| compound | space group | experiment | theory | remark | result |
|---|---|---|---|---|---|
| alpha-NaFeO2-type SrHfN2 | R-3m | - | r2SCAN meta-GGA | - | highest lattice vibrational frequency 618 1/cm; mean vibrational frequency 292 1/cm; Debye temperature from the first moment of the phonon density of states 561 K; largest phonon band gap 0 1/cm; E_ZPE 54.4 meV per atom; cv at 298 K 0.280 kJ/(kg K) |
| C16 Zr2Ni | I4/mcm | Debye temperature 221 K (calorimetric, ac calorimetry) | r2SCAN meta-GGA | - | highest lattice vibrational frequency 207 1/cm; mean vibrational frequency 143 1/cm; Debye temperature from the first moment of the phonon density of states 275 K; largest phonon band gap 0 1/cm; E_ZPE 26.6 meV per atom; cv at 298 K 0.297 kJ/(kg K) |
| AgBiW2O8 | I-4 | - | r2SCAN meta-GGA | - | highest lattice vibrational frequency 913 1/cm; mean vibrational frequency 334 1/cm; Debye temperature from the first moment of the phonon density of states 641 K; largest phonon band gap 307 1/cm; E_ZPE 62.2 meV per atom; cv at 298 K 0.286 kJ/(kg K) |
| tetragonal YFe4Ge2 | P4_2/mnm | - | r2SCAN meta-GGA | - | highest lattice vibrational frequency 303 1/cm; mean vibrational frequency 179 1/cm; Debye temperature from the first moment of the phonon density of states 343 K; largest phonon band gap 0 1/cm; E_ZPE 33.2 meV per atom; cv at 298 K 0.356 kJ/(kg K) |
| orthorhombic InGa2N3 | Cmc2_1 | - | r2SCAN meta-GGA | - | highest lattice vibrational frequency 704 1/cm; frequency of the uppermost LO branch as q → 0 704 1/cm; mean vibrational frequency 390 1/cm; Debye temperature from the first moment of the phonon density of states 748 K; largest phonon band gap 168 1/cm; E_ZPE 72.5 meV per atom |
| orthorhombic nickel diantimonide (NiSb2) | Pnnm | - | r2SCAN meta-GGA | - | highest lattice vibrational frequency 239 1/cm; mean vibrational frequency 150 1/cm; Debye temperature from the first moment of the phonon density of states 288 K; largest phonon band gap 33 1/cm; E_ZPE 27.9 meV per atom; cv at 298 K 0.236 kJ/(kg K) |
| alpha-Ga4GeO8 | C2/m | - | r2SCAN meta-GGA | - | highest lattice vibrational frequency 823 1/cm; mean vibrational frequency 405 1/cm; Debye temperature from the first moment of the phonon density of states 777 K; largest phonon band gap 19 1/cm; E_ZPE 75.4 meV per atom; cv at 298 K 0.487 kJ/(kg K) |
| trigonal CoSbAsO6 | P-31c | - | r2SCAN+U | - | highest lattice vibrational frequency 731 1/cm; mean vibrational frequency 416 1/cm; Debye temperature from the first moment of the phonon density of states 798 K; largest phonon band gap 19 1/cm; E_ZPE 77.4 meV per atom; cv at 298 K 0.451 kJ/(kg K) |
| KEuPdO3 | C2/m | - | r2SCAN meta-GGA | may be too low, without LO-TO splitting | highest lattice vibrational frequency 724 1/cm |
| Sr2YOsO6 | P21/c | - | r2SCAN meta-GGA | - | highest lattice vibrational frequency 784 1/cm; mean vibrational frequency 307 1/cm; Debye temperature from the first moment of the phonon density of states 589 K; largest phonon band gap 113 1/cm; E_ZPE 57.1 meV per atom; cv at 298 K 0.367 kJ/(kg K) |
| BaMg5As4 | P-3m1 | - | r2SCAN meta-GGA | - | highest lattice vibrational frequency 334 1/cm; frequency of the uppermost LO branch as q → 0 303 1/cm; mean vibrational frequency 174 1/cm; Debye temperature from the first moment of the phonon density of states 335 K; largest phonon band gap 0 1/cm; E_ZPE 32.4 meV per atom |
| tetragonal CdZnS2 | P-4m2 | - | r2SCAN meta-GGA | - | highest lattice vibrational frequency 320 1/cm; frequency of the uppermost LO branch as q → 0 320 1/cm; mean vibrational frequency 192 1/cm; Debye temperature from the first moment of the phonon density of states 368 K; largest phonon band gap 63 1/cm; E_ZPE 35.6 meV per atom |